Simulation summary

Crystal & Symmetry & System & Theory & Remark & Result & measured \\
\hline
wurtzite aluminium phosphide & P63mc, hexagonal & +3% uniaxial strain along [11-20], other dimensions held & DFT-PBEsol & - & total (electronic + ionic) dielectric constant 10.8 & unstrained AlP (F-43m): static permittivity 9.8 (compilation) \\
SnGe2Se3 & Cm & +3% shear strain between [001] and [010] & DFT-PBEsol & - & calculated band gap Eg 0.21 eV & - \\
ordered Ta0.6Nb0.4C & C2/m, monoclinic & - & PET-OMat-S (machine-learned potential) & without LO-TO splitting & highest-frequency Γ mode without LO–TO splitting 631 1/cm & - \\
ZrVMn & Imma, orthorhombic & +0.75% uniaxial strain along [010] & DFT-PBE & - & cell length a 5.055 Å; b 5.218 Å; unit-cell parameter c 7.032 Å; density ρ 7.060 g/cm³; mean nearest-neighbour (NN) spacing 2.651 Å; d_min(Mn–first shell) 2.527 Å & - \\
indium monosulfide & C2/m, monoclinic & +3% biaxial strain in the (010) plane, other dimensions held & PBE+D3(BJ) & - & mean nearest-neighbour (NN) spacing 2.594 Å; d_min(In–first shell) 2.594 Å; longest In–neighbour distance in the first coordination sphere 2.854 Å & - \\
ordered Sn0.5Si0.5O2 & I41md, tetragonal & +2.4% biaxial strain in the (001) plane & MACE-MPA-0 (machine-learned potential) & - & V/N 10.7 Å^3/atom & - \\
GaAlO3 & R-3, rhombohedral & +1.5% biaxial strain in the (0001) plane & PBE+D3(BJ) & - & calculated band gap Eg 3.52 eV & GaAlO3 (alloy, R-3c): band gap 6.45 eV (film, XPS energy-loss onset) \\
NbSn3Se8 & P-6m2, hexagonal & on the lattice of NbMo3Se8 & rev-vdW-DF2 & - & DOS within ~0.4 eV of EF 0.674 states/eV per atom & - \\
RuNiAl2 & P4/mmm, tetragonal & -0.5% uniaxial strain along [100] & DFT-PBEsol & - & V/N 12.5 Å^3/atom & - \\
LuGa2AlO6 & R3 & on the lattice of ScGa2AlO6 & DFT-PBEsol & - & mean nearest-neighbour (NN) spacing 1.919 Å; ⟨dNN⟩ (Lu site, 6-fold coordination) 2.172 Å & - \\
ordered Sc0.25Ga0.25Al0.5N & P3m1, trigonal & - & B3LYP & - & calculated band gap Eg 4.49 eV & - \\
Fe3C2 & I4/mmm & +0.5% biaxial strain in the (001) plane & MACE-MPA-0 (machine-learned potential) & - & V/N 9.1 Å^3/atom & - \\
Zr6GaSn & P-6m2, hexagonal & -3% biaxial strain in the (0001) plane & PET-OMat-S (machine-learned potential) & - & strain energy 25.65 meV atom⁻¹; mean biaxial stress (tension positive) -6.809 GPa & - \\
C15 ScIr2 & - & - & revPBE & - & DOS within ~0.2 eV of EF 0.665 states/eV per atom & - \\
CsKMgSe2 & P-4m2, tetragonal & at 4.5 GPa & DFT (LDA) & - & electron band mass 0.38 m_e & - \\
manganese monoxide & R-3m, rhombohedral & +2% uniaxial strain along [11-20] & rigid-ion Morse (force field) & doubtful & strain energy 2.501 meV atom⁻¹; longitudinal stress in uniaxial tension (+) or compression (−) 3.618 GPa & - \\
AgIn & P4/mmm, tetragonal & +2% biaxial strain in the (110) plane & DFT-r2SCAN & - & DOS within ~0.2 eV of EF 0.326 states/eV per atom; mean magnitude of the group velocity on the Fermi surface 12.61 10⁵ m/s; strain energy 4.710 meV atom⁻¹; mean biaxial stress (tension positive) 1.619 GPa & - \\
Sr2HfRuO6 & C2/m, monoclinic & - & DFT-PBE & doubtful: it includes the strain energy of another functional's geometry & formation energy per atom -2.61 eV atom⁻¹ & - \\
InGaCuO4 & R3m, rhombohedral & - & DFT-PBE & - & net spin moment 0.14 μ_B/atom & - \\
NbMoC & P4/nmm, tetragonal & - & LAK & - & DOS within ~0.2 eV of EF 0.494 states/eV per atom & - \\
rock-salt InP & Fm-3m & - & PET-OMAD-S (machine-learned potential) & - & formation energy per atom -0.02 eV atom⁻¹ & InP (F-43m): formation enthalpy -88.7 kJ/mol, or -0.46 eV/atom (298 K) \\
Ta2Si4C5 & R-3m, rhombohedral & at 1.5 GPa & DFT-PBEsol & - & DOS within ~0.4 eV of EF 0.178 states/eV per atom & - \\
ordered Sc0.5In0.5N & P4/mmm, tetragonal & - & WC & - & K0 189 GPa & - \\
indium(III) fluoride & Pm-3m, cubic & - & BLYP & - & K0 86 GPa & - \\
Al5GaAs4Sb2 & P1, triclinic & -1% biaxial strain in the (100) plane & DFT-PBE & - & hole effective mass (harmonic mean over directions) 0.181 m_e; strain energy 2.077 meV atom⁻¹; mean biaxial stress (tension positive) -1.281 GPa & - \\
AgHgPS3 & Cc & - & DFT-PBEsol & - & formation energy per atom -0.17 eV atom⁻¹ & - \\
ordered Si0.5Ge0.5 & Pm, monoclinic & -1.6% uniaxial strain along [010] & Tersoff (force field) & - & V/N 21.1 Å^3/atom & - \\
GeSi3 & P3m1 & at 0.5 GPa & GFN1-xTB (tight binding) & - & electron band mass 0.30 m_e & - \\
LaMn3F15 & R3m, rhombohedral & - & DFT-r2SCAN & - & highest spin moment of any atom 2.810 μ_B & - \\
B20 cobalt monosilicide & P213, cubic & - & GFN1-xTB (tight binding) & without LO-TO splitting & highest-frequency Γ mode without LO–TO splitting 412 1/cm & highest zone-centre phonon 420 cm⁻¹ (single crystal, infrared reflectivity) \\
ordered In0.5Ga0.25Al0.25As & Cm, monoclinic & - & DFT-PBEsol & - & calculated band gap Eg 0.19 eV & - \\
Ti3PtSi4 & Pm, monoclinic & - & PET-OMAD-S (machine-learned potential) & - & V/N 14.4 Å^3/atom & - \\